Within HSE06@PBE, Ge2 Lu2 O5 (P$\bar{3}$m1) (P = 4.5 GPa) is found to have a calculated smallest direct gap of 1.783 eV. Within HSE06@PBE, ordered In$_{0.5}$Ga$_{0.5}$N (P3m1) ([0001] axis strained by +2.4%, remaining dimensions unchanged) is found to have a calculated smallest direct gap of 1.135 eV. Experimentally, In0.5Ga0.5N (alloy, wurtzite, P63mc) has a band gap of 1.75 eV (film, 295 K, optical absorption). Within r2SCAN meta-GGA, PZT 50/50 (Amm2) is found to have a calculated smallest direct gap of 2.638 eV. Within DFT (PBEsol), Al1 In5 N6 (Cm) (P = 10 GPa) is found to have a calculated smallest direct gap of 0.327 eV. Within HSE06 hybrid DFT, a sheet of GeBi2SeTe3 is found to have a calculated smallest direct gap of 0.833 eV. Within HSE06@PBE, ordered Mg$_{0.25}$Zn$_{0.75}$O (P3m1) ([0001] axis strained by -3%, remaining dimensions unchanged) is found to have a calculated smallest direct gap of 2.997 eV. In experiments on Mg0.25Zn0.75O (alloy, P63mc), the band gap is 3.83 eV (film, optical absorption). Pb1 Si9 (I$\bar{4}$) was studied in HSE06@PBE, where its calculated smallest direct gap equals 1.587 eV. O5 Sn1 W1 (I4mm) (P = 1.5 GPa) was studied in HSE06@PBE, where its calculated smallest direct gap equals 4.150 eV. Within GW (G0W0 from PBE), KI (P63/mmc) is found to have a calculated smallest direct gap of 5.837 eV. In the lab, KI (Fm-3m) shows a band gap of 6.3 eV (direct). Within DFT (PBE), Al5BN6 (P3m1) (at 10 GPa) is found to have a calculated smallest direct gap of 4.603 eV. A freestanding sheet of Bi2 S1 Te2 (both in-plane lattice constants changed by +2%) was studied in PBE0@PBE, where its calculated smallest direct gap equals 2.219 eV. Within LAK, In3 P1 Sb2 (I$\bar{4}$m2) is found to have a calculated smallest direct gap of 0.188 eV. A freestanding sheet of Bi2 Ge1 Te4 (+2% uniaxial strain along the shortest lattice vector, other dimensions fixed) was studied in SCAN, where its calculated smallest direct gap equals 0.541 eV. Within DFT (PBE), As2 Ca1 Mg2 (P$\bar{3}$m1) ((0001) plane strained biaxially by -0.8%) is found to have a calculated smallest direct gap of 1.651 eV. Within DFT (PBE), Hf1 S2 Se2 Sn1 (P3m1) ((0001) plane strained biaxially by -1.2%) is found to have a calculated smallest direct gap of 1.185 eV. gamma-copper(I) bromide was studied in GFN1-xTB (tight binding), where its calculated smallest direct gap equals 2.183 eV. As measured, it has a band gap of 3.08 eV. rutile tin dioxide (P4$_2$/mnm) was studied in GLLB-SC, where its calculated smallest direct gap equals 2.593 eV. Measurements on it find a band gap of 3.6 eV (300 K, optical). Within r²SCAN+rVV10, As1 Cl1 Ti1 (P3m1) (biaxially strained by +3% in the (0001) plane, cell otherwise fixed) is found to have a calculated smallest direct gap of 1.250 eV. WMoSi4 (P2) (-3% biaxial strain in the (001) plane) was studied in r2SCAN meta-GGA, where its calculated smallest direct gap equals 0.730 eV. lithium gallate (P4$_1$2$_1$2) was studied in HSE06@PBE, where its calculated smallest direct gap equals 5.051 eV. Experiment gives LiGaO2 (orthorhombic, Pna21) a band gap of 5.6 eV. Within PBE0@PBE, ordered Ga$_{0.75}$Al$_{0.25}$P (Amm2) ((001) plane strained biaxially by +1%) is found to have a calculated smallest direct gap of 2.942 eV. Mo1 S1 Se1 (P3m1) (biaxially strained by +1.5% in the (0001) plane, cell otherwise fixed) was studied in PBE+D3(BJ), where its calculated smallest direct gap equals 0.716 eV. Within HSE06@PBE, CuPt-type In$_{0.5}$Al$_{0.5}$P (+2.25% [11$\bar{2}$0] uniaxial strain) is found to have a calculated smallest direct gap of 2.029 eV. Experimentally, In0.5Al0.5P (zincblende random alloy, F-43m) has a smallest direct gap of 2.6 eV (film, low-temperature optical absorption). Within DFT (PBE), thallium bismuth sulfide (R$\bar{3}$m) is found to have a calculated smallest direct gap of 0.215 eV. In the lab, TlBiS2 (R-3m) shows a band gap of 0.4 eV. Within DFT (PBE), In1 O6 Sc3 (Cm) is found to have a calculated smallest direct gap of 3.520 eV. Mo2Se3Te (P3m1) (-3% biaxial strain in the (0001) plane, other dimensions held) was studied in GW (G0W0 from PBE) (remark: doubtful), where its calculated smallest direct gap equals 0.828 eV. Measurements on Mo2Se3Te (alloy, P63/mmc) find an optical gap of 1.42 eV (1 layer, photoluminescence peak). Within GW (G0W0 from PBE), Ba2 O6 Sn1 Ti1 (Fm$\bar{3}$m) (P = 6 GPa) is found to have a calculated smallest direct gap of 4.954 eV. In2AlP2As (I-4m2) was studied in PBE0@PBE, where its calculated smallest direct gap equals 2.230 eV. Pb6SeTe5 (P2/m) (+1.5% shear strain between [100] and [001]) was studied in DFT (PBE), where its calculated smallest direct gap equals 0.620 eV. Within r2SCAN meta-GGA, MgZnO2 (Pmmn) (+2.4% uniaxial strain along [001]) is found to have a calculated smallest direct gap of 2.856 eV. Experiment gives MgZnO2 (alloy, P63mc) a band gap of 4.5 eV (film). A freestanding sheet of hafnium disulfide was studied in HSEsol, where its calculated smallest direct gap equals 2.929 eV. Within PBE+D3(BJ), As2 Ga3 P1 (Cm) (-2.4% [001] uniaxial strain) is found to have a calculated smallest direct gap of 0.812 eV.